Relaxed structures from a DFT study of Zn on Bi's site in SrBi2Ta2O9 (Cmc21)

They can include metastable forms and reference structures, such as a clean host or a free molecule. Learned potentials proposed many of the starting structures, and made any amorphous part.

A periodic cell (Bi15O72Sr8Ta16Zn, charge -1), relaxed in r2SCAN with forces of up to 0.14 eV/Å left:
112
Lattice="0 0 -11.1166 0 11.1055 -5.5583 12.5713 -2.7764 0" pbc="T T T"
O 10.428 8.431 -15.519
O 1.672 8.38 -15.385
O 6.28 8.398 -15.1
O 12.534 3.926 -14.088
O 8.607 4.566 -14.072
O 3.924 7.314 -14.083
Ta 10.454 4.189 -13.988
Ta 2.077 6.962 -13.994
Sr 12.568 6.978 -13.967
Bi 7.521 6.746 -13.519
Bi 5.017 9.561 -13.543
Bi 5.005 3.952 -13.433
O 10.442 2.689 -12.73
O 2.014 5.504 -12.704
O 10.459 8.23 -12.738
O 1.71 2.744 -12.591
O 10.865 5.492 -12.586
O 1.665 8.288 -12.605
O 6.332 2.665 -12.346
O 6.26 5.469 -12.308
O 6.27 8.235 -12.329
O 3.956 3.962 -11.368
O 8.614 6.581 -11.298
O 12.549 7.186 -11.269
O 3.921 9.352 -11.332
Sr 12.569 -1.357 -11.166
O 8.567 1.051 -11.236
Ta 10.421 1.39 -11.199
O 12.54 1.604 -11.242
Sr 12.565 4.139 -11.183
Ta 2.122 4.168 -11.201
Ta 10.469 6.934 -11.206
Ta 2.079 9.711 -11.211
Zn 5.956 1.471 -10.838
Bi 5.022 7.115 -10.75
Bi 7.548 -1.263 -10.715
Bi 7.566 4.37 -10.706
O 10.424 2.888 -9.95
O 10.464 8.426 -9.953
O 2.12 0.061 -9.891
O 2.079 5.634 -9.914
O 10.825 0.071 -9.805
O 1.769 2.827 -9.806
O 10.871 5.617 -9.813
O 1.673 8.374 -9.824
O 6.263 5.666 -9.553
O 6.28 0.053 -9.55
O 6.422 2.868 -9.489
O 6.264 8.433 -9.538
O 12.539 -1.605 -8.52
O 8.606 -1.046 -8.515
O 12.541 3.916 -8.489
O 8.628 4.614 -8.524
O 3.927 7.349 -8.506
Ta 10.473 -1.372 -8.423
Ta 2.157 1.42 -8.415
Sr 12.564 1.39 -8.417
Ta 10.473 4.189 -8.42
Ta 2.089 6.971 -8.415
Sr 12.563 6.972 -8.404
O 3.958 1.768 -8.243
Bi 5.048 3.873 -8.052
Bi 7.542 1.188 -7.966
Bi 7.522 6.753 -7.947
Bi 5.014 9.556 -7.918
O 10.406 2.686 -7.176
O 10.432 8.235 -7.188
O 2.041 -0.062 -7.134
O 2.09 5.492 -7.142
O 10.847 -0.057 -7.025
O 1.631 2.744 -7.038
O 10.877 5.499 -7.023
O 1.657 8.295 -7.042
O 6.253 -0.103 -6.767
O 6.251 5.445 -6.767
O 6.322 2.679 -6.741
O 6.278 8.235 -6.74
O 8.61 6.577 -5.759
O 3.921 9.298 -5.768
O 8.607 0.982 -5.721
O 12.534 1.655 -5.711
O 3.922 3.757 -5.746
Ta 2.089 4.147 -5.656
Ta 10.459 6.944 -5.652
O 12.559 7.22 -5.712
Sr 12.562 -1.395 -5.632
Ta 10.454 1.385 -5.643
Sr 12.562 4.163 -5.619
Ta 2.093 9.731 -5.64
Bi 7.515 -1.234 -5.185
Bi 5.009 1.578 -5.213
Bi 7.509 4.327 -5.196
Bi 5.013 7.077 -5.189
O 2.077 0.064 -4.351
O 10.403 2.874 -4.39
O 2.099 5.619 -4.365
O 1.661 2.825 -4.261
O 10.851 5.627 -4.255
O 10.868 0.067 -4.246
O 6.251 0.089 -3.996
O 6.314 2.835 -3.993
O 6.263 5.643 -3.99
O 8.605 -1.023 -3.01
O 3.931 1.775 -3.008
O 12.553 -1.609 -2.908
Ta 10.454 -1.367 -2.873
Ta 2.094 1.415 -2.866
Sr 12.557 1.405 -2.828
Bi 7.515 1.219 -2.505
O 2.106 -0.062 -1.584
O 10.807 -0.056 -1.461
O 6.305 -0.079 -1.202

A periodic cell (Bi15O72Sr8Ta16Zn, charge -1), relaxed in r2SCAN with forces of up to 0.13 eV/Å left:
112
Lattice="0 0 -11.1166 0 11.1055 -5.5583 12.5713 -2.7764 0" pbc="T T T"
O 10.481 8.404 -15.53
O 1.643 8.347 -15.425
O 6.255 8.432 -15.111
O 12.536 3.911 -14.065
O 8.61 4.551 -14.116
O 3.915 7.315 -14.128
Ta 10.461 4.175 -14.011
Ta 2.075 6.952 -14.017
Sr 12.565 6.974 -14.008
Bi 5.03 9.583 -13.559
Bi 7.498 6.754 -13.527
Bi 4.957 3.904 -13.356
O 10.399 2.677 -12.763
O 10.442 8.226 -12.763
O 2.065 5.486 -12.733
O 1.687 2.733 -12.631
O 10.858 5.49 -12.621
O 1.68 8.291 -12.642
O 6.265 8.228 -12.351
O 6.275 5.429 -12.316
O 6.137 2.548 -12.159
O 8.597 0.988 -11.304
O 12.519 1.637 -11.324
O 3.919 3.878 -11.284
O 8.622 6.564 -11.292
O 3.935 9.304 -11.31
Ta 2.098 9.715 -11.252
O 0.009 9.984 -11.344
Sr 12.547 -1.407 -11.215
Ta 10.452 1.377 -11.234
Ta 2.08 4.147 -11.228
Sr 12.569 4.152 -11.225
Ta 10.468 6.932 -11.24
Bi 5.018 7.131 -10.765
Bi 7.494 -1.186 -10.733
Bi 7.585 4.365 -10.684
Zn 5.392 1.689 -10.45
O 1.985 0.016 -9.95
O 10.409 2.864 -9.978
O 10.478 8.408 -9.974
O 1.633 2.814 -9.868
O 2.035 5.609 -9.946
O 10.911 5.604 -9.862
O 1.677 8.369 -9.86
O 10.86 0.047 -9.843
O 6.255 0.118 -9.541
O 6.261 5.663 -9.542
O 6.272 8.43 -9.55
O 6.486 2.957 -9.362
O 3.968 1.705 -8.887
O 8.656 4.644 -8.584
O 3.926 7.281 -8.566
Ta 10.456 -1.38 -8.457
O 8.614 -1.035 -8.533
O 0.005 1.166 -8.473
Ta 2.162 1.399 -8.52
O 12.539 3.894 -8.521
Ta 10.485 4.176 -8.457
Ta 2.084 6.951 -8.462
Sr 0.002 4.145 -8.42
Sr 12.56 6.958 -8.446
Bi 7.515 1.228 -7.96
Bi 5.111 4.025 -8.012
Bi 7.546 6.793 -7.957
Bi 5.003 9.541 -7.95
O 2.205 -0.064 -7.197
O 10.402 2.684 -7.199
O 2.099 5.482 -7.17
O 10.42 8.235 -7.206
O 10.835 -0.062 -7.06
O 1.821 2.718 -7.101
O 10.87 5.484 -7.062
O 1.658 8.268 -7.085
O 6.237 -0.093 -6.766
O 6.295 5.435 -6.795
O 6.253 8.194 -6.769
O 6.271 2.664 -6.716
O 12.557 1.594 -5.789
O 8.614 6.549 -5.783
O 12.538 7.173 -5.795
O 3.903 9.285 -5.764
O 8.607 0.993 -5.717
Sr 0.013 1.398 -5.693
Ta 10.452 1.369 -5.674
O 3.966 3.828 -5.68
Ta 2.127 4.147 -5.678
Sr 12.557 4.127 -5.658
Ta 10.463 6.922 -5.684
Ta 2.069 9.688 -5.686
Bi 7.512 -1.188 -5.172
Bi 4.998 7.101 -5.18
Bi 5.008 1.595 -5.139
Bi 7.511 4.322 -5.137
O 2.096 0.069 -4.402
O 10.468 2.859 -4.419
O 2.059 5.611 -4.391
O 10.879 0.045 -4.288
O 1.673 2.809 -4.307
O 10.863 5.603 -4.29
O 6.23 0.095 -3.974
O 6.267 5.676 -4.006
O 6.286 2.863 -3.912
O 8.609 -1.015 -3.024
O 3.917 1.769 -2.996
O 12.561 -1.633 -2.946
Ta 10.449 -1.373 -2.903
Ta 2.072 1.395 -2.894
Sr 12.56 1.394 -2.878
Bi 7.436 1.227 -2.315
O 2.102 -0.092 -1.629
O 10.844 -0.066 -1.505
O 6.253 -0.187 -1.217

A periodic cell (Bi15O72Sr8Ta16Zn, atomic moments summing to 0.9 μB), relaxed in r2SCAN with forces of up to 0.18 eV/Å left:
112
Lattice="0 0 -11.1166 0 11.1055 -5.5583 12.5713 -2.7764 0" pbc="T T T"
O 10.422 8.433 -15.52
O 1.672 8.383 -15.389
O 6.287 8.412 -15.09
O 12.537 3.933 -14.09
O 8.601 4.568 -14.072
O 3.922 7.34 -14.08
Ta 10.453 4.194 -13.986
Ta 2.069 6.965 -13.994
Sr 12.564 6.975 -13.971
Bi 7.522 6.747 -13.522
Bi 4.982 9.53 -13.499
Bi 4.986 3.949 -13.423
O 10.444 2.692 -12.734
O 2.018 5.511 -12.703
O 10.448 8.233 -12.736
O 1.706 2.748 -12.594
O 10.858 5.496 -12.585
O 1.659 8.293 -12.608
O 6.362 2.662 -12.351
O 6.266 5.459 -12.305
O 6.254 8.213 -12.315
O 3.954 3.959 -11.377
O 3.917 9.351 -11.353
O 8.566 1.058 -11.251
O 8.608 6.572 -11.289
O 12.542 7.189 -11.263
Sr 12.569 -1.356 -11.169
Ta 10.426 1.395 -11.201
O 12.543 1.613 -11.24
Sr 12.562 4.145 -11.187
Ta 2.119 4.172 -11.201
Ta 10.468 6.94 -11.204
Ta 2.068 9.716 -11.213
Zn 6.123 1.443 -10.888
Bi 7.591 -1.315 -10.697
Bi 7.602 4.408 -10.72
Bi 5.015 7.086 -10.742
O 10.425 2.889 -9.951
O 10.447 8.432 -9.952
O 2.107 0.065 -9.893
O 2.096 5.64 -9.911
O 10.82 0.073 -9.809
O 1.765 2.83 -9.806
O 10.859 5.617 -9.812
O 1.67 8.379 -9.826
O 6.314 0.077 -9.579
O 6.427 2.81 -9.548
O 6.264 5.642 -9.548
O 6.253 8.415 -9.533
O 12.529 -1.604 -8.517
O 8.598 -1.05 -8.534
O 12.542 3.922 -8.489
O 8.613 4.595 -8.526
O 3.922 7.4 -8.481
Ta 10.479 -1.372 -8.423
Ta 2.151 1.422 -8.417
Sr 12.559 1.394 -8.421
Ta 10.466 4.188 -8.421
Ta 2.074 6.979 -8.415
Sr 12.557 6.974 -8.404
O 3.952 1.77 -8.228
Bi 5.027 3.842 -8.02
Bi 7.583 1.172 -7.911
Bi 7.517 6.742 -7.933
Bi 4.982 9.512 -7.912
O 10.403 2.686 -7.178
O 10.428 8.24 -7.187
O 2.031 -0.061 -7.137
O 2.093 5.499 -7.144
O 10.837 -0.053 -7.029
O 1.62 2.748 -7.042
O 10.863 5.5 -7.027
O 1.644 8.3 -7.043
O 6.266 -0.122 -6.768
O 6.232 5.449 -6.756
O 6.336 2.673 -6.749
O 6.289 8.255 -6.733
O 3.924 3.751 -5.794
O 8.601 6.582 -5.753
O 3.912 9.296 -5.787
O 8.607 0.981 -5.719
O 12.535 1.658 -5.716
Ta 2.083 4.149 -5.663
Ta 10.456 6.946 -5.652
O 12.55 7.219 -5.714
Sr 12.559 -1.389 -5.63
Ta 10.459 1.389 -5.64
Sr 12.558 4.17 -5.62
Ta 2.082 9.735 -5.641
Bi 7.514 -1.262 -5.179
Bi 5.014 1.568 -5.197
Bi 7.51 4.34 -5.187
Bi 5.011 7.086 -5.176
O 2.084 0.068 -4.355
O 10.404 2.876 -4.389
O 2.11 5.618 -4.365
O 1.668 2.83 -4.268
O 10.844 5.627 -4.257
O 10.863 0.072 -4.246
O 6.259 0.074 -3.986
O 6.32 2.83 -3.987
O 6.253 5.647 -3.976
O 8.599 -1.002 -2.991
O 3.931 1.788 -3.013
O 12.549 -1.606 -2.918
Ta 10.459 -1.364 -2.87
Ta 2.091 1.418 -2.865
Sr 12.56 1.408 -2.828
Bi 7.557 1.202 -2.552
O 2.096 -0.058 -1.589
O 10.814 -0.052 -1.462
O 6.301 -0.024 -1.167

A periodic cell (Bi15O72Sr8Ta16Zn, charge +1), relaxed in r2SCAN with forces of up to 0.25 eV/Å left:
112
Lattice="0 0 -11.1166 0 11.1055 -5.5583 12.5713 -2.7764 0" pbc="T T T"
O 10.495 8.393 -15.531
O 1.705 8.358 -15.43
O 6.281 8.423 -15.136
O 8.652 4.573 -14.164
O 3.961 7.255 -14.159
O 0.01 6.703 -14.07
Ta 10.492 4.174 -14.023
Ta 2.103 6.955 -14.022
Sr 0.019 9.741 -14.007
Bi 5.057 9.539 -13.589
Bi 7.554 6.681 -13.501
O 10.486 2.685 -12.751
O 10.416 8.242 -12.755
O 2.131 5.483 -12.733
O 1.808 2.743 -12.629
O 10.866 5.495 -12.634
O 1.726 8.29 -12.642
O 6.301 5.262 -12.441
O 6.297 8.2 -12.339
O 4.747 2.799 -11.789
O 8.599 1.034 -11.317
O 0.054 4.404 -11.306
O 8.622 6.509 -11.332
O 12.55 7.185 -11.348
Sr 0.01 1.369 -11.209
Ta 10.428 1.372 -11.239
Ta 2.013 4.162 -11.227
Sr 0.005 6.947 -11.24
Ta 10.491 6.929 -11.247
O 3.954 9.318 -11.247
Ta 2.116 9.702 -11.242
O 4.052 3.939 -11.113
Bi 7.488 -1.154 -10.75
Bi 4.987 7.161 -10.709
Bi 7.624 4.371 -10.624
Zn 5.216 1.598 -10.29
O 10.472 2.856 -9.982
O 2.174 5.601 -9.958
O 10.448 8.408 -9.959
O 2.058 0.034 -9.944
O 10.888 0.054 -9.863
O 1.686 2.802 -9.861
O 10.917 5.604 -9.863
O 1.677 8.35 -9.867
O 6.295 8.455 -9.56
O 6.211 0.087 -9.533
O 6.3 5.683 -9.546
O 6.46 2.924 -9.387
O 3.983 1.732 -8.672
O 8.625 -1.004 -8.587
O 8.677 4.622 -8.611
O 3.954 7.342 -8.58
Ta 10.467 -1.381 -8.469
O 0.008 1.161 -8.484
Ta 2.15 1.395 -8.481
Ta 10.529 4.175 -8.458
O 0.015 6.654 -8.541
Ta 2.108 6.955 -8.451
Sr 0.026 9.737 -8.451
Sr 0.008 4.132 -8.407
Bi 7.555 1.23 -7.956
Bi 5.12 4.017 -8.019
Bi 7.567 6.831 -7.955
Bi 5.022 9.607 -7.965
O 2.165 -0.071 -7.173
O 10.428 2.693 -7.201
O 2.149 5.48 -7.17
O 10.407 8.24 -7.2
O 10.847 -0.06 -7.075
O 1.791 2.72 -7.078
O 10.91 5.488 -7.076
O 1.694 8.271 -7.084
O 6.289 -0.146 -6.809
O 6.322 5.475 -6.802
O 6.296 8.277 -6.787
O 6.328 2.694 -6.705
O 0 4.383 -5.788
O 8.639 6.501 -5.768
O 3.946 9.311 -5.794
O 0 9.96 -5.789
O 8.624 0.99 -5.739
Sr 0.02 1.385 -5.702
Ta 10.474 1.365 -5.683
Ta 2.129 4.138 -5.676
Sr 0.021 6.909 -5.652
Ta 10.492 6.917 -5.681
Ta 2.1 9.71 -5.689
O 3.971 3.784 -5.608
Bi 7.526 -1.275 -5.311
Bi 5.027 1.585 -5.178
Bi 7.558 4.342 -5.202
Bi 5.001 7.156 -5.24
O 2.023 0.045 -4.387
O 10.487 2.841 -4.409
O 2.073 5.597 -4.384
O 10.896 0.041 -4.295
O 1.657 2.801 -4.298
O 10.911 5.594 -4.302
O 6.328 0.082 -4.063
O 6.218 5.615 -4.026
O 6.272 2.885 -3.852
O 3.944 1.705 -3.149
O 8.643 -0.898 -2.97
O 12.548 -1.612 -2.9
Ta 10.531 -1.381 -2.897
Ta 2.131 1.4 -2.911
Sr 0.01 4.182 -2.905
Bi 7.645 1.002 -2.55
Bi 4.942 4.161 -2.644
O 2.128 -0.081 -1.632
O 10.877 -0.04 -1.499
O 6.273 -0.027 -1.276

A periodic cell (Bi15O72Sr8Ta16Zn, charge +2, atomic moments summing to 0.9 μB), relaxed in r2SCAN with forces of up to 0.62 eV/Å left:
112
Lattice="0 0 -11.1166 0 11.1055 -5.5583 12.5713 -2.7764 0" pbc="T T T"
O 10.417 8.388 -15.456
O 1.721 8.383 -15.355
O 6.295 8.438 -15.081
O 8.625 4.547 -14.069
O 3.954 7.383 -14.058
Ta 10.463 4.192 -13.975
O 0.04 6.684 -14.022
Ta 2.104 6.957 -13.963
Sr 0.016 9.741 -13.969
Bi 5.131 3.942 -13.641
Bi 7.507 6.817 -13.592
Bi 4.978 9.525 -13.491
O 10.51 2.723 -12.667
O 2.237 5.439 -12.695
O 10.414 8.272 -12.675
O 1.777 2.725 -12.564
O 10.874 5.518 -12.593
O 1.695 8.264 -12.562
O 6.36 2.646 -12.407
O 6.312 5.461 -12.37
O 6.277 8.225 -12.308
O 8.566 1.044 -11.306
O 8.623 6.47 -11.27
O 3.955 9.37 -11.323
Sr 0.01 1.37 -11.165
Ta 10.375 1.379 -11.201
O 4.101 3.897 -11.171
Ta 1.949 4.188 -11.191
Sr 12.541 4.188 -11.163
O 0.06 4.397 -11.248
Ta 10.526 6.943 -11.19
O 12.531 7.167 -11.244
Ta 2.103 9.704 -11.191
Zn 5.731 1.358 -11.098
Bi 7.648 4.575 -10.837
Bi 7.532 -1.2 -10.713
Bi 4.987 7.089 -10.705
O 4.697 2.943 -10.367
O 2.146 0.079 -9.877
O 10.488 2.835 -9.908
O 2.129 5.641 -9.934
O 10.445 8.391 -9.897
O 10.857 0.059 -9.836
O 1.818 2.837 -9.784
O 10.866 5.591 -9.807
O 1.694 8.388 -9.804
O 6.292 0.246 -9.631
O 6.272 5.615 -9.567
O 6.284 8.394 -9.525
O 12.528 -1.604 -8.506
O 8.618 -0.951 -8.504
O 8.618 4.555 -8.532
O 0.016 6.698 -8.474
O 3.948 7.336 -8.53
Ta 10.503 -1.371 -8.417
Ta 2.167 1.42 -8.377
Sr 12.549 1.398 -8.383
Ta 10.457 4.184 -8.409
Ta 2.083 6.971 -8.396
Sr 0.011 9.74 -8.372
O 3.947 1.781 -8.073
Bi 7.638 1.106 -7.908
Bi 7.489 6.76 -7.934
Bi 4.985 9.521 -7.94
Bi 4.86 3.979 -7.753
O 2.145 5.459 -7.16
O 2.01 -0.091 -7.13
O 10.449 2.71 -7.127
O 10.463 8.27 -7.118
O 10.871 -0.031 -7.029
O 1.613 2.738 -7.011
O 10.871 5.511 -7.029
O 1.711 8.283 -7.012
O 6.306 -0.124 -6.761
O 6.329 2.707 -6.825
O 6.217 5.482 -6.708
O 6.276 8.245 -6.74
O 8.613 0.992 -5.765
O 3.935 3.78 -5.772
O 3.957 9.31 -5.752
O 0.001 4.447 -5.687
O 8.613 6.548 -5.732
O 0.009 9.966 -5.679
Sr 0.001 1.372 -5.611
Ta 10.464 1.381 -5.633
Ta 2.031 4.16 -5.628
Ta 10.464 6.933 -5.634
Sr 0.003 6.969 -5.604
Ta 2.116 9.737 -5.609
Bi 5.044 1.493 -5.262
Bi 7.54 -1.299 -5.178
Bi 7.57 4.372 -5.228
Bi 4.986 7.156 -5.175
O 2.082 0.067 -4.355
O 2.139 5.631 -4.36
O 10.875 0.045 -4.259
O 10.454 2.828 -4.331
O 10.882 5.588 -4.252
O 1.695 2.832 -4.244
O 6.322 2.853 -4.053
O 6.286 0.068 -4.026
O 6.261 5.623 -3.968
O 3.967 1.755 -3.054
O 8.629 -1.001 -2.969
O -0.001 1.174 -2.901
Ta 2.136 1.401 -2.856
Sr 12.552 1.394 -2.86
Ta 10.486 -1.37 -2.847
Bi 7.581 1.168 -2.544
O 2.127 -0.075 -1.58
O 10.869 -0.016 -1.464
O 6.296 -0.095 -1.26

A periodic cell (Bi15O72Sr8Ta16Zn, charge +3), relaxed in r2SCAN with forces of up to 0.18 eV/Å left:
112
Lattice="0 0 -11.1166 0 11.1055 -5.5583 12.5713 -2.7764 0" pbc="T T T"
O 10.476 8.404 -15.499
O 1.732 8.392 -15.389
O 6.322 8.502 -15.121
O 0.027 6.707 -14.086
O 3.961 7.395 -14.062
Ta 10.478 4.185 -13.994
O 8.624 4.525 -14.021
Sr 12.564 6.925 -14.009
Ta 2.096 6.961 -13.992
Bi 7.529 6.853 -13.574
Bi 5.033 4.013 -13.503
Bi 4.923 9.507 -13.406
O 2.176 5.441 -12.755
O 10.523 2.702 -12.718
O 10.427 8.268 -12.743
O 1.688 2.705 -12.622
O 10.899 5.511 -12.624
O 1.681 8.257 -12.601
O 6.337 2.743 -12.299
O 6.312 5.52 -12.317
O 6.27 8.221 -12.322
O 8.649 0.98 -11.402
O 3.966 3.609 -11.365
O 3.957 9.311 -11.367
O 0.064 4.369 -11.255
O 8.64 6.487 -11.302
O 12.568 7.204 -11.292
Sr 0.004 1.382 -11.229
Ta 10.466 1.366 -11.232
Ta 2.118 4.143 -11.232
Sr 0.007 6.903 -11.205
Ta 10.542 6.955 -11.234
Ta 2.094 9.708 -11.224
O 5.981 0.132 -11.017
Zn 5.084 2.01 -10.964
Bi 7.607 -1.412 -10.874
Bi 7.713 4.563 -10.863
Bi 5.041 7.029 -10.759
O 2.24 0.093 -9.965
O 2.197 5.624 -9.978
O 10.446 8.395 -9.953
O 10.891 0.019 -9.852
O 10.469 2.831 -9.947
O 10.888 5.593 -9.862
O 1.792 2.807 -9.813
O 1.719 8.383 -9.839
O 6.292 5.55 -9.57
O 6.292 8.356 -9.547
O 5.265 1.759 -9.029
O 8.551 -0.994 -8.651
O 8.633 4.565 -8.551
Ta 10.378 -1.348 -8.474
O 0.074 1.137 -8.517
Ta 2.008 1.368 -8.457
Sr 0.01 4.17 -8.454
Ta 10.479 4.184 -8.461
O 0.025 6.686 -8.541
O 3.964 7.329 -8.495
Ta 2.08 6.946 -8.446
Sr 0.011 9.732 -8.418
O 4.061 1.784 -8.164
Bi 7.543 6.742 -7.957
Bi 4.892 9.398 -8.004
Bi 7.516 1.287 -7.76
Bi 4.945 4.061 -7.735
O 2.119 -0.136 -7.212
O 10.482 2.716 -7.181
O 2.133 5.435 -7.212
O 10.505 8.273 -7.167
O 10.858 -0.056 -7.095
O 10.882 5.517 -7.07
O 1.679 8.258 -7.064
O 1.765 2.694 -7.039
O 6.258 -0.085 -6.756
O 6.317 8.287 -6.756
O 6.377 2.81 -6.672
O 6.236 5.535 -6.706
O 8.611 1.077 -5.873
O 3.924 9.222 -5.872
O 3.983 3.872 -5.751
O 0.001 4.397 -5.766
O 8.616 6.654 -5.781
Ta 10.509 1.399 -5.682
Ta 2.082 4.167 -5.655
Ta 10.485 6.934 -5.679
Ta 2.109 9.71 -5.668
O 0.025 9.96 -5.697
Sr 0.002 1.405 -5.643
Sr 0.004 6.952 -5.64
Bi 5.006 7.155 -5.155
Bi 7.527 -1.238 -5.078
Bi 5.02 1.541 -5.067
Bi 7.558 4.381 -5.131
O 2.157 0.083 -4.423
O 10.457 2.832 -4.384
O 2.116 5.65 -4.412
O 10.842 0.049 -4.314
O 1.716 2.843 -4.288
O 10.841 5.585 -4.294
O 6.299 0.116 -3.933
O 6.33 2.895 -3.937
O 6.286 5.698 -3.947
O 8.626 -1.023 -2.977
O 0.017 1.152 -3.013
O 3.955 1.813 -3.01
Ta 10.479 -1.361 -2.89
Ta 2.096 1.404 -2.883
Sr 0.01 4.177 -2.859
Bi 7.599 1.378 -2.392
O 2.111 -0.1 -1.648
O 10.915 -0.042 -1.519
O 6.251 -0.064 -1.348

A periodic cell (Bi15O72Sr8Ta16Zn, charge +3), relaxed in r2SCAN with forces of up to 0.27 eV/Å left:
112
Lattice="0 0 -11.1166 0 11.1055 -5.5583 12.5713 -2.7764 0" pbc="T T T"
O 10.39 8.418 -15.558
O 1.68 8.325 -15.407
O 6.342 8.513 -15.051
O 8.631 4.534 -14.145
Ta 10.514 4.177 -13.982
O 0.006 6.674 -14.041
Ta 2.11 6.938 -13.989
O 3.954 7.393 -14.043
Sr 0.031 9.722 -13.986
Bi 5.026 3.991 -13.355
Bi 7.539 6.833 -13.444
Bi 4.948 9.56 -13.398
O 10.429 2.662 -12.773
O 10.383 8.2 -12.77
O 2.176 5.441 -12.723
O 1.701 2.706 -12.625
O 10.866 5.483 -12.598
O 1.696 8.258 -12.614
O 6.273 8.258 -12.277
O 6.3 2.726 -12.167
O 6.267 5.521 -12.241
O 8.641 0.933 -11.399
O 3.968 9.334 -11.361
O 3.948 3.64 -11.251
O 0.005 4.405 -11.314
O 0.028 9.979 -11.317
Sr 12.557 -1.422 -11.194
Ta 10.484 1.361 -11.23
Ta 2.092 4.122 -11.213
O 8.622 6.54 -11.236
Sr 0.013 6.922 -11.202
Ta 10.478 6.93 -11.207
Ta 2.084 9.722 -11.247
O 6.003 0.139 -10.872
Bi 7.657 -1.386 -10.767
Bi 5.04 7.075 -10.779
Bi 7.648 4.409 -10.671
Zn 5.081 2.03 -10.529
O 10.411 2.857 -9.99
O 10.478 8.421 -9.978
O 1.958 0.009 -9.937
O 1.634 2.792 -9.85
O 2.143 5.585 -9.936
O 10.857 0.05 -9.843
O 10.923 5.598 -9.848
O 1.753 8.365 -9.842
O 6.223 5.578 -9.497
O 6.269 8.35 -9.501
O 6.592 2.713 -9.38
O 3.974 1.68 -8.881
O 8.571 -0.967 -8.649
O 8.664 4.656 -8.576
O 12.495 -1.629 -8.47
Ta 10.511 -1.413 -8.452
Ta 2.196 1.395 -8.517
Ta 10.485 4.166 -8.453
O -0.001 6.659 -8.536
Sr 0.005 4.131 -8.42
Ta 2.059 6.949 -8.445
Sr 12.558 6.935 -8.426
O 3.961 7.219 -8.43
O 6.38 2.942 -7.922
Bi 4.785 4.46 -7.937
Bi 7.544 6.766 -7.931
Bi 4.896 9.396 -7.922
Bi 7.881 1.057 -7.793
O 2.187 -0.092 -7.211
O 10.415 2.649 -7.22
O 2.107 5.449 -7.178
O 10.432 8.211 -7.211
O 10.748 -0.074 -7.057
O 1.792 2.693 -7.095
O 1.654 8.259 -7.071
O 10.873 5.454 -7.045
O 6.321 -0.029 -6.828
O 6.17 5.546 -6.72
O 6.32 8.291 -6.703
O 4.012 3.82 -5.853
O 12.568 1.572 -5.782
O 8.603 6.523 -5.753
O 12.53 7.155 -5.763
O 3.895 9.248 -5.786
O 8.604 1.069 -5.732
Sr 0.016 1.398 -5.676
Ta 2.136 4.126 -5.669
Ta 10.489 6.901 -5.675
Ta 2.067 9.676 -5.656
Ta 10.526 1.39 -5.637
Sr 0.011 6.908 -5.634
Bi 5.024 7.183 -5.093
Bi 7.494 -1.23 -5.026
Bi 7.595 4.447 -5.031
Bi 4.938 1.511 -4.91
O 2.172 0.07 -4.412
O 10.509 2.874 -4.422
O 2.131 5.592 -4.384
O 10.863 0.05 -4.275
O 1.733 2.804 -4.309
O 10.879 5.606 -4.268
O 6.29 2.883 -3.967
O 6.303 5.721 -3.901
O 6.194 0.046 -3.848
O 8.605 -1.019 -2.966
O 0.028 1.127 -2.988
O 3.943 1.754 -3.008
Ta 10.452 -1.382 -2.882
Ta 2.042 1.365 -2.862
Sr 0.02 4.155 -2.856
Bi 7.544 1.362 -2.26
O 2.104 -0.116 -1.626
O 10.907 -0.089 -1.506
O 6.14 -0.032 -1.227
